Calculated properties

Task: estimate the HISS result for W5Mo2 [R-3m].
Answer: volume 15.6 Å³ per atom

Task: estimate the PBEsol result for AuFe4Ta [F-43m].
Answer: volume 12.5 Å³ per atom

Q: What does HSE06 give for AgCuB2Se4 [I-4] (under biaxial strain of +1.5% in the (001) plane)?
A: The volume is 18.3 Å³ per atom.

Task: estimate the r2SCAN result for HfLa [Pm-3m].
Answer: volume 28.0 Å³ per atom

Task: estimate the PET-OMat-S (machine-learned potential) result for AlCd7 [Fm-3m].
Answer: volume 22.2 Å³ per atom

Task: estimate the r²SCAN+D3(BJ) result for BiAg3Se4 [I-42m].
Answer: volume 27.8 Å³ per atom

Q: What does PBEsol give for BiInPdNi3 [P-6m2]?
A: The volume is 15.2 Å³ per atom.

Q: What does PBEsol give for MgBaNH [P63mc]?
A: The volume is 17.5 Å³ per atom.

Task: estimate the MACE-MPA-0 (machine-learned potential) result for CrPd5Cu2 [I4/mmm] (remark: not the ground state).
Answer: volume 14.4 Å³ per atom

Q: What does rev-vdW-DF2 give for OsF6 (osmium hexafluoride) [P-31m]?
A: The volume is 13.8 Å³ per atom.
Experimentally, OsF6 (Pnma) has a volume of 14.16 Å³/atom (diffraction).

Q: What does EAM (force field) give for NiPt2Fe [P4/mmm]?
A: The volume is 12.7 Å³ per atom.

Task: estimate the PBEsol result for Pb3Cd5S7Te [Cm].
Answer: volume 27.2 Å³ per atom